Within PBEsol, In2GeSiO7 (space group Cm, monoclinic) (ε_[100] = +0.75%, uniaxial) is found to have a cell parameter a of 6.650 angstrom, a lattice constant b of 8.749 angstrom, a c-axis lattice parameter of 4.840 angstrom, a density ρ of 5.337 g cm⁻³, a ⟨dNN⟩ of 1.763 angstrom and a shortest bond length from O to its first coordination sphere of 1.615 angstrom.
Within EAM (force field), hcp Al (space group P63/mmc) (started as hcp) is found to have a G_VRH of 19.97 GPa, a VRH-averaged elastic modulus E of 54.39 GPa and a ΔE vs. FCC of 27.79 meV per atom. In the lab, Al (Fm-3m) shows a Young's modulus of 70 GPa (bulk). In the lab, Al (fcc, Fm-3m) shows a shear modulus of 25 GPa (298 K).
HfTiSi2O8 (space group Pmmm) (-4.5% biaxial strain in the (010) plane) was studied in r2SCAN, where its mean atomic volume equals 9 Å3/atom.
ZnS (space group P6222) was studied in LDA, where its G_VRH equals 45.98 GPa, its VRH-averaged elastic modulus E equals 119.1 GPa, its Poisson's ratio (Voigt–Reuss–Hill average) equals 0.295, its longitudinal wave velocity of the polycrystalline aggregate equals 5.749 km/s, its transverse wave speed cT in a polycrystalline solid equals 3.101 km/s and its Debye temperature from elastic wave velocities equals 401.4 K. Experimentally, ZnS (F-43m) has a shear modulus of 31.5 GPa (295 K, Voigt-Reuss-Hill average of measured elastic constants). Experimentally, ZnS (phase not stated) has a Young's modulus of 75 GPa (polycrystal, CVD) and a Poisson's ratio of 0.29. Experimentally, ZnS (sphalerite, F-43m) has a longitudinal speed of sound of 5.38 km/s (isotropic polycrystal average) and a transverse speed of sound of 2.56 km/s (mean value for mineral). Experimentally, ZnS (β (cubic), F-43m) has a Debye temperature of 340 K (single crystal).
Within HSE06@PBE, an isolated sheet of platinum diselenide is found to have a theoretical direct gap Eg,dir of 2.023 eV.
Within PBE, α-gallium fluoride is found to have a theoretical direct gap Eg,dir of 4.690 eV. As measured, it has a band gap of 9.8 eV.
Within PBEsol, Cu3Mn (space group Pmmm) (-1.5% biaxial strain in the (001) plane) is found to have a magnetic moment of 0.0 μB/atom.
Within r2SCAN, wurtzite-stannite CZTS is found to have a theoretical band-gap energy of 0.3 eV.